Pr<sub>3</sub>RuNi in P6<sub>3</sub>/m, no. 176
functional: PBE
cell volume per atom: 26.2 A^3/atom

HfV in P-6m2, no. 187
functional: WC
cell volume per atom: 18.0 A^3/atom

fluorite-type cobalt disilicide in Fm-3m, no. 225
functional: PBEsol
cell volume per atom: 12.5 A^3/atom
experiment: volume 12.87 Å³/atom (diffraction)

ordered GeSe<sub>0.5</sub>Te<sub>0.5</sub> in Cm, no. 8
functional: PBEsol
cell volume per atom: 24.0 A^3/atom

graphite (C) in P63/mmc, +1% biaxial strain in the (0001) plane
functional: LDA
cell volume per atom: 8.9 A^3/atom
experiment: unstrained C (P63/mmc): volume 8.82 Å³/atom (diffraction)

ordered In<sub>0.6</sub>Al<sub>0.4</sub>Sb in Imm2, no. 44
functional: PBEsol
cell volume per atom: 32.4 A^3/atom

LaSbTe in P4/nmm, no. 129
functional: PBE
cell volume per atom: 31.5 A^3/atom

Al<sub>2</sub>S<sub>3</sub> (aluminum sulfide) in Cc, no. 9
functional: PBEsol
cell volume per atom: 21.2 A^3/atom

LuNbO<sub>4</sub> (lutetium niobate) in P-4m2, no. 115, at p = 8 GPa
functional: MACE-MPA-0 (machine-learned potential)
cell volume per atom: 10.8 A^3/atom

Ni<sub>4</sub>AgZn<sub>5</sub> in P4/mmm, no. 123, uniaxial [110] strain of -0.75%
functional: PBE
cell volume per atom: 12.9 A^3/atom

KLiTa<sub>2</sub>O<sub>6</sub> in R32, no. 155
functional: MACE-MPA-0 (machine-learned potential)
cell volume per atom: 12.4 A^3/atom

GaBSb<sub>2</sub> in R3m, no. 160
functional: r2SCAN
cell volume per atom: 23.3 A^3/atom

ordered InP<sub>0.5</sub>Sb<sub>0.5</sub> in R3m, no. 160, uniaxial [0001] strain of -0.75%
functional: CHGNet 0.3.0 (machine-learned potential)
cell volume per atom: 30.7 A^3/atom

hexagonal close-packed ruthenium, at p = 8 GPa
functional: PET-OMat-S (machine-learned potential)
cell volume per atom: 13.4 A^3/atom
experiment: Ru (P63/mmc) at ambient pressure: volume 13.55 Å³/atom (diffraction)

Mg<sub>2</sub>CdZnTe<sub>4</sub> in Cm, no. 8
functional: PBE
cell volume per atom: 33.6 A^3/atom

GaSc<sub>5</sub>N<sub>6</sub> in Amm2, no. 38, under biaxial strain of -0.5% in the (001) plane
functional: PBEsol
cell volume per atom: 12.8 A^3/atom

Al<sub>3</sub>Sb in I4/mmm, no. 139
functional: PBE+D3(BJ)
cell volume per atom: 19.1 A^3/atom

In<sub>7</sub>GaAsSb<sub>7</sub> in R3m, no. 160, uniaxial [0001] strain of +1.2%
functional: PBE
cell volume per atom: 35.2 A^3/atom

LaNiAl in P-62m, no. 189
functional: PBE
cell volume per atom: 20.3 A^3/atom

HfNbTi2O8 in P422, -2.4% biaxial strain in the (100) plane
functional: PBEsol
remark: doubtful: the cells may differ in a second way, such as a distortion that only some of them made, so their differences needn't come from the stated change
cell volume per atom: 9.8 A^3/atom

ordered Nb<sub>0.5</sub>Ta<sub>0.5</sub>P in P-6m2, no. 187, uniaxial [1-100] strain of -3%
functional: PET-OMAD-S (machine-learned potential)
cell volume per atom: 15.3 A^3/atom

CuAlCr<sub>2</sub>Te<sub>6</sub> in R3, no. 146
functional: LDA
cell volume per atom: 23.4 A^3/atom

dhcp cobalt in P6<sub>3</sub>/mmc, no. 194
functional: PBEsol
cell volume per atom: 10.3 A^3/atom
experiment: Co (Fm-3m): volume 11.13 Å³/atom (291 K, diffraction)

Y<sub>6</sub>ScInN<sub>8</sub> in C2/m, no. 12, uniaxial [001] strain of -1.2%
functional: LDA
cell volume per atom: 13.3 A^3/atom

NbTi2Si6 in C222
functional: PBE
cell volume per atom: 14.4 A^3/atom

3R-copper indium oxide
functional: WC
cell volume per atom: 13.8 A^3/atom
experiment: volume 13.60 Å³/atom (diffraction)

HfGe<sub>3</sub>O<sub>8</sub> in Pm, no. 6
functional: PBE
cell volume per atom: 14.8 A^3/atom

K<sub>4</sub>CdP<sub>2</sub> in R-3m, no. 166, uniaxial [0001] strain of +3%
functional: revPBE+D3(BJ)
cell volume per atom: 35.5 A^3/atom

Ag2Se in Pn-3m
functional: LDA
cell volume per atom: 28.0 A^3/atom
experiment: Ag2Se (P212121): volume 19.86 Å³/atom (290 K, diffraction)

Ni<sub>2</sub>Pt<sub>2</sub>GeSi<sub>3</sub> in Pm, no. 6, uniaxial [010] strain of +0.8%
functional: RPBE
cell volume per atom: 14.6 A^3/atom

Na<sub>2</sub>MnP<sub>2</sub>O<sub>8</sub> in P4bm, no. 100
functional: PBE+U
cell volume per atom: 13.2 A^3/atom

Si<sub>2</sub>CSn in Pmm2, no. 25, at p = 5 GPa
functional: PET-OMat-S (machine-learned potential)
cell volume per atom: 17.0 A^3/atom